First-principles data

Compound, Symmetry, System, Theory, Remark, Ionization potential (IP) [eV], experiment
GaIn5P6, "P31m, trigonal", "(10-10) facet, 12.5 Å thick layer", PW91, -, 5.25, -
tetragonal AGS, -, "(110) facet, 4.0 Å thick layer", PBE, -, 6.29, -
t-zirconium oxide, -, "(100) facet, 5.4 Å thick layer", HSE06@PBE, -, 6.12, -
PbCdSSe, R3m, "(11-20) surface, 8.1 Å film", r2SCAN, -, 5.00, -
CdH2O2, -, sheet, LDA, -, 4.59, -
GaAl2P3, I-4m2, "(100) surface, 5.8 Å film", PBE, -, 5.59, -
alpha-quartz germanium oxide, "P3221, trigonal", "(0001) facet, 9.5 Å thick layer", PBE, -, 8.22, -
3R-MoSSe, R3m, "sheet, 3 layers", PBE, doubtful, 3.56, -
low quartz (silicon dioxide), -, "(0001) facet, 11.0 Å thick layer", HSE06@PBE, -, 9.77, SiO2 (amorphous): ionisation energy = 9.4 eV
BiSeCl (bismuth selenochloride), "Pnma, orthorhombic", "(001) facet, 15.0 Å thick layer", PBEsol, -, 5.95, -
SnSi3C4, "P3m1, trigonal", "(11-20) facet, 8.0 Å thick layer", PBE+D3(BJ), -, 5.02, -
BN (boron nitride), "P-6m2, hexagonal", "sheet, 3L", r2SCAN, -, 6.00, -
Na2ClBr, "R-3m, rhombohedral", "(11-20) facet, 15.9 Å thick layer", LDA, -, 6.22, -
SiGe, Pmma, "(001) surface, 22.4 Å film, hydrogen-capped", PBE, -, 4.55, -
IrCoCl6, "C2, monoclinic", "sheet, layer number N = 1", HSE06, -, 7.43, -
CaO (calcia), -, "(110) facet, 13.3 Å thick layer", PBE+D4, -, 3.58, -
demicheleite-(I) (bismuth sulfide iodide), -, "(010) facet, 8.4 Å thick layer", BLYP, -, 5.54, BiSI (Pnma): ionisation energy = 6.1 eV (approximate; BiOI contamination observed on sample surface)
Zn2MgO3, "Cmc21, orthorhombic", "(100) facet, 4.9 Å thick layer", WC, -, 6.32, -
wurtzite CdS, P63mc, "(11-20) surface, 8.4 Å film", PBEsol, -, 6.15, CdS (P63mc): ionisation energy = 7.26 eV (photoemission)
LaSi2TaO8, "I-4m2, tetragonal", "(100) facet, 10.3 Å thick layer", PBEsol, -, 7.00, -
rock-salt SrS, Fm-3m, "(110) surface, 4.2 Å film", PBE, -, 4.64, -
cubic rubidium tetrahydroborate, "F-43m, cubic", "(001) facet, 17.4 Å thick layer", PBE, -, 6.55, -
wurtzite aluminium phosphide, -, "(10-10) facet, 13.4 Å thick layer", r2SCAN, -, 5.91, -
YN (yttrium mononitride), -, "(001) film, approximately 15 Å thick, with La on the outermost Y sites", SCAN, -, 2.01, -